Computed values

At the LDA level, the perovskite polymorph of SrTiO3 ((110) film clamped to the lattice of SrMoO3, space group Cc, pseudocubic axes a ≤ b) (remark: not checked against measurements) shows a lattice constant a of 3.864 Å, a lattice constant b of 3.865 Å, a lattice constant c of 3.919 Å, a volume per formula unit of 58.51 Å³, a mean bond angle at the anions that join octahedra of 169.5 degrees and a largest deviation of a cell angle from 90° of 1.6 degrees.
According to r²SCAN, CInTi2 (P63/mmc) has a lattice constant a of 3.132 Å and a lattice constant c of 14.141 Å. When it is measured, a = 3.133, c = 14.1 Å (211 MAX phase, hexagonal, powder, 300 K, synchrotron XRD).